With MACE-MPA-0 (machine-learned potential), we obtain for ZrO2 in P42/nmc (+3.6% uniaxial strain along [110]) an average volume per atom of 12.0 Å^3/atom. In the lab, unstrained ZrO2 (P42/nmc) shows a volume of 11.16 Å³/atom (diffraction).
With DFT-PBE, we obtain for ScSbTe3 in Cc an average volume per atom of 34.8 Å^3/atom.